First-principles data

Sr2HgO3 in R-3m, No. 166
functional: r2SCAN
atomic volume: 19.1 Å³ per atom

Na2TeO4 (sodium tellurate) in I4/mmm, No. 139
functional: SCAN+rVV10
remark: doubtful: the cell isn't fully relaxed
heat of formation: -1.57 eV/atom
experiment: Na2TeO4 (phase not stated): formation enthalpy -313 kcal/mol (298 K)

PbBr2 (lead(II) bromide) in P3m1, No. 156
functional: r2SCAN+rVV10
remark: without LO-TO splitting
highest phonon wavenumber at q = 0 (without LO–TO splitting): 147 1/cm

ScSb2Se2S2Br in C2/m, No. 12
functional: LDA
lowest ω_opt(Γ) (< 0 if imaginary): 50.04 1/cm

TeO2 (tellurium dioxide) in Fdd2, No. 43, +2% [010] uniaxial strain
functional: LDA
computed Eg: 3.11 eV
experiment: TeO2 (P41212): optical gap 3.69 eV (from a Tauc plot for an indirect gap, at room temperature, by diffuse reflectance, on a powder)

ZnB2SiO6 in R-3
functional: PBEsol
GH: 94.88 GPa
VRH-averaged elastic modulus E: 244.1 GPa
c11: 452.7 GPa
c12: 144.1 GPa
c13: 88.27 GPa

Rb2OsO2F4 in C2/m, No. 12, +0.75% shear, axes [010] and [100]
functional: HSE06
computed Eg: 3.18 eV

Cu2SnS3 in Imm2, at 12 GPa
functional: r2SCAN
remark: without LO-TO splitting
highest phonon wavenumber at q = 0 (without LO–TO splitting): 408 1/cm

tetragonal LiYO2
functional: HSEsol+SOC
lowest ω_opt(Γ) (< 0 if imaginary): -49.92 1/cm

AuBSe2 in I-42d, No. 122
functional: LDA
computed Eg: 0.46 eV

KAsS2 in P-3m1, No. 164
functional: r2SCAN
electron effective mass m*: 0.23 mₑ

Cr3Si-type Mo3Sn
functional: r2SCAN
unit-cell parameter a: 5.098 angstrom
mass per unit volume: 10.19 g/cm^3
⟨dNN⟩: 2.624 angstrom
Sn–neighbour distance averaged over the 12 closest atoms: 2.850 angstrom
experiment: a = 5.094 Å (A15)

Mg2CdZnTe4 in I-42m, No. 121
functional: HSE06
c13: 33.17 GPa
c33: 53.07 GPa
c44: 21.17 GPa
Poisson's ratio from the Hill-averaged bulk and shear moduli: 0.325
longitudinal wave speed cL in a polycrystal: 3.623 km s⁻¹
S-wave velocity of the polycrystalline material: 1.843 km s⁻¹

TaCr2C2N in Amm2, No. 38
functional: r2SCAN
DOS near EF (about ±0.4 eV): 0.310 states/eV per atom
highest phonon frequency at q = 0 for the cell used in the calculation: 694.1 1/cm

Sc3YAl2N6 in P-3m1, No. 164
functional: PBEsol
heat of formation: -1.70 eV/atom

CaB2C2 in I4/mcm, No. 140
functional: PET-MAD-S 1.6 (machine-learned potential)
atomic volume: 10.6 Å³ per atom

Cu2CdSnSTe3 in Cm, at 1.5 GPa
functional: HSE06
computed minimum direct band gap: 0.845 eV

ScTi2N in Cmmm
functional: PET-MAD-S 1.6 (machine-learned potential)
lowest ω_opt(Γ) (< 0 if imaginary): 207.6 1/cm

Hf3Fe2CoPt6 in C2/m, No. 12
functional: PBEsol
remark: doubtful: it relaxed to a cell whose proportions differ from the given one's by over 8%
heat of formation: -0.79 eV/atom

SrLa2SnO6 in R3, No. 146, at the lattice parameters of CaLa2SnO6
functional: DD-r2SCANH
computed minimum direct band gap: 7.105 eV

YCoSi2 in Cmcm, on the lattice of LaCoSi2
functional: rVV10
total magnetic moment per atom: 0.12 Bohr magnetons per atom

RhSi2 in Fm-3m, No. 225
functional: r2SCAN
mass per unit volume: 5.881 g/cm^3
⟨dNN⟩: 2.443 angstrom
unit-cell parameter a: 5.643 angstrom
⟨d⟩ from the Rh site to its 8 NNs: 2.443 angstrom

Pb2InNbO6 in Fm-3m
functional: HISS
computed Eg: 4.31 eV

GeSn8C in R3m, No. 160
functional: r2SCAN
DOS near EF (about ±0.2 eV): 0.202 states/eV per atom